1. hexagonal CsMnBr3 (No. 194): revPBE formation enthalpy -1.27 eV/atom
2. AgNbO3 (Pbcm), on the r2SCAN structure: DD-RSH-CAM with spin-orbit coupling theoretical minimum direct energy gap 3.95 eV [measured: optical gap 2.8 eV (roughly, at an unstated temperature, by optical absorption, on a polycrystal)]
3. monoclinic AlBr3 (No. 14): revPBE (remark: it relaxed far from the starting structure) formation enthalpy -1.17 eV/atom [measured: formation enthalpy -125.8 kcal/mol (298 K)]
4. CaTa2O6 (Pnma): PBE mean atomic volume 12.8 A^3/atom [measured: volume 12.41 Å³/atom (diffraction)]